According to PBEsol, a neutral vacancy on the Hf sublattice (site 2 of 2) in C6 Hf2 Nb1 Ta3 [Pm] (24-atom cell, from the pure elements) has a formation energy of 6.63 eV. At the WC level, WTaTe4 [P-6m2] (remark: doubtful: it includes the strain energy of another functional's geometry) shows a formation energy of -0.17 eV/atom. According to r2SCAN, a neutral vacancy on the F sublattice in F2 Na1 Rb1 [R-3m] (28-atom cell) has a net spin moment of the cell of 1.001 μB and a largest spin moment on one atom of 0.028 μB. According to r2SCAN, a free-standing 2D crystal of S1 Se1 W1 [P-3m1] (3 layers) (remark: doubtful) has an electron affinity of 4.27 eV. According to PBEsol, a Pt-on-Rh substitution (next to 12 Rh) in Rh3 Ru7 [P-6m2] (11.1% Pt) has a lattice constant a of 2.693 Å, a lattice constant c of 21.42 Å, a mean distance from the doped site to its 12 nearest neighbours of 2.708 Å and a change in volume per atom of 0.340 %. At the MACE-MPA-0 (machine-learned potential) level, the (11-20) surface of Y2In [P63/mmc] (10.6 Å film) shows a surface energy of 0.99 J/m2. At the PBEsol level, Ge2 Ti1 V1 [Immm] shows a density of states within about 0.2 eV of the Fermi level of 0.622 states/eV per atom and a mean Fermi velocity of 3.899 10⁵ m/s. According to PET-OMAD-S (machine-learned potential), the (10-10) surface of Hf2TiN3 [P-3m1] (5.5 Å film) has a surface energy of 2.86 J/m2. At the PBE level, N substituting for C (next to 3 Si and 1 Sn) in GeSi3C3Sn [P3m1] (1 in 12) shows a substitution energy of 0.18 eV. According to PBE+D3(BJ), Cl4 Mg1 Zn1 [C2/m] has a volume of 21.8 Å³/atom. At the PBE level, Ba1 H6 N2 Se12 Sr3 [P-6] shows a highest zone-centre vibration of the computed cell of 2258 cm⁻¹. At the RPBE level, a neutral vacancy on the Pb sublattice in galena (PbS) (32-atom cell) shows a theoretical widest gap near the Fermi level of 0.617 eV and a theoretical gap between filled and empty levels of 0.000 eV. Measurements on undoped PbS (Fm-3m) find a band gap of 0.41 eV (powder, diffuse reflectance). According to PBEsol+D3(BJ), zinc-blende GaAs [F-43m] has a theoretical band gap of 0.62 eV. In experiments on GaAs (F-43m), the band gap is 1.5 eV (zincblende). At the PBEsol level, neutral F in an interstitial position in hexagonal CdS (36-atom cell, Cd-rich) shows a formation energy of -1.22 eV. At the PBEsol level, Ge1 Si5 [P3m1] shows a formation energy of 0.01 eV/atom. At the PET-MAD-S 1.6 (machine-learned potential) level, a Sb-on-Ge substitution (site 4 of 5) in Ge7 Pb1 [Pmm2] (1 in 28) shows a substitution energy of 0.28 eV. At the PBEsol level, a neutral vacancy on the O sublattice (site 1 of 4) in Ca1 H1 Na1 O4 Si1 [P2_1] (32-atom cell) shows a mean outward shift of the defect site's first shell of neighbours of -0.137 Å and a largest shift of a host atom of 0.266 Å. At the PBE level, Hf2 O8 Ti1 V1 [Pm] shows a largest spin moment on one atom of 1.051 μB. According to PBE, an As-on-Se substitution in Mg2 S3 Se3 Sn1 Zn3 [P31m] (1 in 9) (remark: doubtful) has a net spin moment of the cell of 0.500 μB and a largest spin moment on one atom of 0.074 μB. According to PBEsol, RhNiAl2 [P4/mmm] has a volume of 12.5 Å³/atom. At the PW91 level, a neutral Fe-on-Ni antisite defect in Fe7 Ni1 [Cmmm] (32-atom cell, Ni-rich) (remark: doubtful: it includes the strain energy of another functional's geometry) shows a formation energy of -0.27 eV. At the LDA level, the (10-10) surface of wurtzite GaP [P63mc] (9.9 Å film) shows an ionization potential of 5.37 eV. Measurements on GaP (F-43m) find an ionisation energy of 5.86 eV. According to EAM (force field), Co1 Fe3 [Cmmm] has a volume of 11.5 Å³/atom. According to revTPSS, a free-standing 2D crystal of Pb2 S1 Se1 has an ionization potential of 4.44 eV.